Na<sub>3</sub>NbO<sub>4</sub> (space group C2/c)
functional: r²SCAN+rVV10
volume: 12 Å³ per atom
lab value: Na3NbO4 (C2/m): volume 12.25 Å³/atom (300 K, diffraction)